First-principles data

Calculations on MoVTa₂O₆ (No. 146) with WC (remark: doubtful: it includes the strain energy of another functional's geometry) yield an energy of mixing from V3MoO6 and Ta3MoO6 in the R3 structure of -60.38 meV/atom.
Calculations on a fluorine substitutional on oxygen in NaO₄I (No. 15) (1-in-16 replacement) with HSE06@PBE (remark: doubtful) yield a theoretical widest gap near the Fermi level of 1.535 eV.
Calculations on PtTe₂ (platinum ditelluride) (No. 164) with vdW-DF-cx (remark: doubtful) yield a density of states within about 0.4 eV of the Fermi level of 0.381 states/eV per atom.
Calculations on In₂AlGa₃Sb₆ (No. 8) with MACE-MPA-0 (machine-learned potential) yield an elastic Debye temperature of 174.8 K.
With SCAN, we obtain for epsilon-triiron nitride a density of states within about 0.4 eV of the Fermi level of 0.652 states/eV per atom, a spin polarisation near the Fermi level of -43.79 % and a largest spin moment on one atom of 2.401 μB. In experiments on it, the ordered moment is 2.2 μB (powder, for Fe, 4.2 K, time-of-flight neutron diffraction).
Calculations on a neutral missing germanium atom (site 5 of 5) in ordered Si₀.₁₂₅Ge₀.₈₇₅ (No. 25) (cell size N_atoms = 32) with rSCAN yield a theoretical gap between filled and empty levels of 0.000 eV.
Calculations on K4ZnAs2 (R-3m) with PET-OMAD-S+D3(BJ) (machine-learned potential) yield an energy of formation of -0.41 eV per atom.
Calculations on a neutral missing potassium atom in K₂AlF₅ (potassium pentafluoroaluminate) (No. 123) (32-atom cell, chemical potentials of the pure elements) with GGA-PBEsol yield a defect formation energy of 6.58 eV.
Calculations on In₃PAsSb (010) (No. 44) (8.9 Å thick film) with r²SCAN yield a mean distance to the nearest neighbour of 2.621 Å, a distance between the film's outermost nuclei of 7.230 Å and a shortest distance between two atoms of 2.530 Å.
With GGA-PBEsol, we obtain for a zirconium substitutional on hafnium in InHf₃N₄ (No. 221) (1-in-24 replacement) (remark: doubtful) a density of states within about 0.4 eV of the Fermi level of 0.350 states/eV per atom.
Calculations on FeMnCaAs₂ (100) (No. 119) (3.8 Å thick film) with GGA-PBEsol yield a mean distance to the nearest neighbour of 2.442 Å.
With GGA-PBE, we obtain for an iron substitutional on cobalt in Al₂NiCo (No. 225) (1-in-8 replacement) a density of states within about 0.4 eV of the Fermi level of 0.521 states/eV per atom, a spin polarisation near the Fermi level of -4.97 %, a net spin moment of the cell of 6.776 μB and a largest spin moment on one atom of 0.833 μB.
Calculations on a free-standing 2D crystal of TiZrSeS₃O₂ with DFT-LDA (remark: doubtful: it includes the strain energy of another functional's geometry) yield an energy of mixing from ZrTiSeS5 and ZrTiSeO5 as such sheets of 169.1 meV/atom.
With GGA-PBE, we obtain for a neutral missing nitrogen atom in rock-salt yttrium mononitride (No. 225) (supercell size: 32 atoms, chemical potential limit: Y-rich) a defect formation energy of -0.15 eV.
Calculations on a free-standing 2D crystal of PbFI (biaxially strained in-plane by +1.5%) with DFT-LDA yield an electron affinity of 4.64 eV.
Calculations on a neutral nickel-on-titanium antisite (site 2 of 2) in AlNi₂Ti₂Sb (No. 160) (24-atom cell, chemical potentials of the pure elements) with GGA-PBEsol yield a defect formation energy of 2.56 eV.
Calculations on the (110) surface of zinc-blende GaBi (F-43m) (9.1 Å film) with PBE+D3(BJ) (remark: doubtful: the gap is so narrow that the bands may be crossed or inverted) yield a theoretical band gap of 0.11 eV.
With GGA-PBE, we obtain for Al₃BN₄ (No. 215) (remark: doubtful: it includes the strain energy of another functional's geometry) an energy of mixing from BN and AlN in the F-43m structure of 217.0 meV/atom.
Calculations on a sheet of alpha-GeSe (Pnma) (2 layers) with DFT-LDA yield an electron affinity of 3.85 eV. When GeSe (Pnma) is measured, the electron affinity is 4.27 eV (ionisation energy less the band gap).
With GGA-PBE, we obtain for L10 ZnPt (110) (No. 123) (14.2 Å thick film) a surface energy of 1.55 J/m².
Calculations on t-hafnia (100) (9.0 Å thick film) with revTPSS (remark: doubtful: it includes the strain energy of another functional's geometry) yield a surface energy of 1.60 J/m².
With HSEsol, we obtain for a free-standing 2D crystal of HfSSe a theoretical band gap of 1.20 eV.
Calculations on NiW₂TiGe₈ (No. 6) with vdW-DF yield a density of states within about 0.4 eV of the Fermi level of 0.389 states/eV per atom.
Calculations on MoW₂Ge₂Si₄ (No. 42) with PET-OMAD-S (machine-learned potential) yield a bulk modulus of 202 GPa.